Task: estimate the hybrid DFT (HSE06) result for β-indium(II) selenide.
Answer: theoretical minimum direct band gap 1.014 eV
Measurements on it find a band gap of 1.34 eV (single crystal, 17 K, optical absorption edge).

Q: What does DFT-PBE give for KLaSn₂O₆ [#123]?
A: The theoretical minimum direct band gap is 2.091 eV.

Task: estimate the PET-OMAD-S (machine-learned potential) result for In₂Ga₃Sb₃N₈ [#6] (remark: without LO-TO splitting).
Answer: highest Γ-point phonon frequency 759 1/cm

Q: What does DFT-PBEsol give for PbSnSTe [Cm]?
A: The average volume per atom is 28.1 Å³/atom.

Q: What does r2SCAN+rVV10 give for WPtS₄ [#10] (under an applied pressure of 0.5 GPa)?
A: The average volume per atom is 18.9 Å³/atom.

Q: What does DFT-PBEsol give for HfSnTi2O8 [P2]?
A: The static dielectric constant is 19.4.

Task: estimate the MACE-MPA-0 (machine-learned potential) result for Na₂TaNbO₆ [#123] (remark: without LO-TO splitting).
Answer: highest Γ-point phonon frequency 883 1/cm

Task: estimate the HSEsol result for CdAlGaS₄ [#82] ((110) in-plane biaxial strain of -3%, no out-of-plane cell relaxation).
Answer: theoretical minimum direct band gap 3.468 eV

Q: What does PBE+U give for Li₂CdCoF₇ [#46]?
A: The lattice parameter a is 11.25 Å, the b lattice parameter is 6.505 Å and the lattice parameter c is 7.734 Å.

Q: What does DFT (LDA) give for PbSb2O6-type strontium metaantimonate [#162]?
A: The average volume per atom is 14.4 Å³/atom.
As measured, SrSb2O6 (P-31m) has a volume of 14.35 Å³/atom (294 K, diffraction).

Q: What does optB88-vdW give for CaScGa₈ [#12] (remark: doubtful: it includes the strain energy of another functional's geometry)?
A: The ΔEf is -0.27 eV per atom.

Q: What does DFT-PBEsol give for ZnF2 [Fm-3m] (at 2.5 GPa)?
A: The volumetric mass density is 5.628 g/cm3, the mean nearest-neighbour distance is 2.148 Å and the shortest distance between zinc and a neighbouring atom is 2.148 Å.
Experiment gives ZnF2 (tetragonal, P42/mnm) at ambient pressure a density of 4.9 g/cm³.

Q: What does DFT (r2SCAN) give for delta-Al₃Ni₂?
A: The D(E) averaged from about 0.2 eV below to about 0.2 eV above EF is 0.234 states/eV per atom.

Q: What does DFT (LDA) give for Mg₂CdZnO₄ [#38] (remark: doubtful: it includes the strain energy of another functional's geometry)?
A: The ΔEf is -2.09 eV per atom.

Q: What does PBE+rVV10L give for Ni₄GeSi₃ [#6] (+1% [010] uniaxial strain)?
A: The D(E) averaged from about 0.2 eV below to about 0.2 eV above EF is 0.267 states/eV per atom.

Q: What does GFN1-xTB (tight binding) give for InGaAl2P4 [P3m1] (+3% biaxial strain in the (0001) plane)?
A: The average volume per atom is 23.8 Å³/atom.

Q: What does MACE-MPA-0 (machine-learned potential) give for In₄P₂AsSb [#160]?
A: The average volume per atom is 29.6 Å³/atom.

Task: estimate the DFT-PBEsol result for Ba₂Hf₂As₃Br₃ [#187] (cell parameters taken from Ba₂Hf₂P₃Br₃).
Answer: mean nearest-neighbour distance 2.836 Å and ⟨d⟩ from the As site to its 2 NNs 2.628 Å

Task: estimate the HSE06@PBE result for Al₂PAs [#160] (-1.5% biaxial strain parallel to (0001)).
Answer: theoretical VBM–CBM gap 1.91 eV

Q: What does HSE06@PBE give for Ga2BP3 [Imm2]?
A: The theoretical VBM–CBM gap is 1.50 eV.

Task: estimate the DFT-PBE result for sodium bismuth disulfide (NaBiS₂) [#166] (+0.8% biaxial strain parallel to (0001)).
Answer: conduction-band effective mass 0.25 m_e

Task: estimate the SevenNet-l3i5 (machine-learned potential) result for CsPbCl3 [R3m] (+1% biaxial strain in the (0001) plane, other dimensions held).
Answer: strain energy per atom 1.039 meV per atom and mean biaxial stress (tension positive) 0.428 GPa

Q: What does DFT (r2SCAN) give for HgZn3Te4 [P3m1]?
A: The average volume per atom is 30.2 Å³/atom.

Q: What does optB86b-vdW give for a free-standing 2D crystal of SnTe₅?
A: The D(E) averaged from about 0.2 eV below to about 0.2 eV above EF is 0.416 states/eV per atom.